Experimentally, ZnWO4 (P2/c) has a volume of 11.07 Å³/atom (293 K, diffraction).
Q: What does DFT (r2SCAN) give for ZnWO4 (P2/c)?
A: The cell volume per atom is 11 Å³/atom.

Task: estimate the DFT (PBEsol) result for MgBe3SeTe3 (Amm2).
Answer: cell volume per atom 23 Å³/atom

Task: estimate the PET-OMat-S (machine-learned potential) result for PtRu4Nb3 (I4/mmm).
Answer: cell volume per atom 16 Å³/atom

Q: What does DFT (LDA) give for CuFe3O (Pm-3m)?
A: The cell volume per atom is 10 Å³/atom.